Formula; Symmetry; Functional; Result; expt.
Co5 In1; P-62m; PBEsol; "mass density 9.551 g cm⁻³; average nearest-neighbour interatomic distance 2.481 angstrom; cell length a 4.491 angstrom; unit-cell parameter c 4.075 angstrom; ⟨d⟩ from the Co site to its 12 NNs 2.556 angstrom"; -
chalcopyrite CuAlSe2; I-42d; DD-PBE0; theoretical band-gap energy 2.10 eV; band gap = 2.67 eV (295 K)
Ca1 Na2 S1 Sn1 Te3; Cm; PBEsol; volume 36.2 A^3/atom; -
Cs2 F6 K1 W1; Fm-3m; r2SCAN+D3(BJ)+SOC; heat of formation -2.64 eV per atom; -